Calculations on TiSnS2Se2 (P3m1) with rev-vdW-DF2 yield a volume of 23.0 Å³/atom.
Calculations on Mg6CdZnO8 (P4/mmm) (under biaxial strain of +1.5% in the (001) plane) with PBE yield a volume of 10.5 Å³/atom.
With PBEsol, we obtain for Lu2AgGa (P4/mmm) (at p = 6 GPa) a volume of 19.6 Å³/atom.
Calculations on Ge5SSe2Te2 (Cm) (under biaxial strain of -4.5% in the (001) plane) with LDA yield a volume of 22.2 Å³/atom.
Calculations on inverse spinel magnesium gallium oxide (Imma) (-2.4% uniaxial strain parallel to [010]) with GFN1-xTB (tight binding) yield a volume of 10.5 Å³/atom.
Calculations on V13Ni3 (P4/mmm) with MACE-MPA-0 (machine-learned potential) yield a volume of 12.9 Å³/atom.
With PBEsol, we obtain for TiMo2AlCo8 (P3m1) a volume of 11.7 Å³/atom.
Calculations on IrAgCd4Al2 (R3m) (at p = 5 GPa) with PBEsol yield a volume of 18.2 Å³/atom.
With PBEsol, we obtain for TiMoN2 (P3m1) (under biaxial strain of -1.5% in the (10-10) plane) a volume of 9.4 Å³/atom.
Calculations on BiSbSe3 (R3m) with PET-OMAD-S+D3(BJ) (machine-learned potential) yield a volume of 25.7 Å³/atom.
Calculations on HfTi3Si2Ge2 (Pm) (-3.6% uniaxial strain along [100]) with PBE yield a volume of 15.9 Å³/atom.
Calculations on GeSi7 (Pmm2) (at p = 1 GPa) with PET-OMat-S (machine-learned potential) yield a volume of 20.5 Å³/atom.
When unstrained BiFeO3 (R3c) is measured, the volume is 12.46 Å³/atom (298 K, diffraction). Calculations on R-phase bismuth iron oxide (under biaxial strain of -0.5% in the (0001) plane) with SevenNet-l3i5 (machine-learned potential) yield a volume of 12.9 Å³/atom.
In the lab, GaP (F-43m) shows a volume of 20.24 Å³/atom (diffraction). With vdW-DF-cx, we obtain for wurtzite GaP (P63mc) a volume of 20.8 Å³/atom.
With PBEsol, we obtain for Ba2HfZrO6 (P4/mmm) (at p = 3 GPa) a volume of 14.2 Å³/atom.
With GFN1-xTB (tight binding), we obtain for CuAu-ordered Ga2PAs (P-4m2) (-1% biaxial strain in the (001) plane) a volume of 22.9 Å³/atom.